Cu$_{2}$GaSr (space group R$\bar{3}$m) | r2SCAN | crystal density: 5.70 g/cm3 | signed distance to the hull of all other phases (positive above): -19 meV atom⁻¹ | cohesive energy: 3.38 eV per atom | N(E$_{F}$): 0.45 per eV per atom
Fe$_{3}$O$_{8}$Si$_{2}$ (space group P2$_{1}$/c) | r²SCAN+U | crystal density: 4.08 g/cm3 | signed distance to the hull of all other phases (positive above): 44 meV atom⁻¹ [expt.: density = 4.09 g/cm³ (laihunite)]
anticotunnite rubidium sulfide | r2SCAN | average volume per atom: 35 Å³ per atom [expt.: Rb2S (Fm-3m): volume = 37.31 Å³/atom (diffraction)]
famatinite (Cu$_{3}$S$_{4}$Sb) | r2SCAN | crystal density: 4.72 g/cm3 | signed distance to the hull of all other phases (positive above): 15 meV atom⁻¹ | cohesive energy: 3.57 eV per atom | N(E$_{F}$): 0.12 per eV per atom [expt.: density = 4.687 g/cm³ (famatinite, 298 K, mineral, pycnometric)]
Ga4SnS7 (space group Pmn21) | r2SCAN | incompressibility: 24 GPa
F$_{6}$MoPb (space group P$\bar{1}$) | r2SCAN | incompressibility: 51 GPa
Na3AlH6 (space group P21/c) | r2SCAN | average volume per atom: 11 Å³ per atom [expt.: volume = 11.48 Å³/atom (diffraction)]
Al$_{3}$Ni$_{2}$Tm (space group P6/mmm) | r2SCAN (remark: 4f moments left out) | magnetization M: 0.0 μ_B/atom
LiAlGeSe4 (space group I-4) | HSE06 | calculated min. direct gap: 3.28 eV
rhombohedral aluminum carbide | diffusion Monte Carlo on cohesion (with LDA's fixed nodes, against r²SCAN) | cohesive energy correction ΔE$_{coh}$ from diffusion quantum Monte Carlo: 0.00 eV per atom
Bi$_{4}$Na$_{2}$O$_{7}$ (space group C2/c) | r2SCAN | incompressibility: 18 GPa
Mn$_{4}$O$_{8}$Sr (space group P2$_{1}$/c) | HSE06 (remark: the magnetic order is undecided) | magnetization M: 0.0 μ_B/atom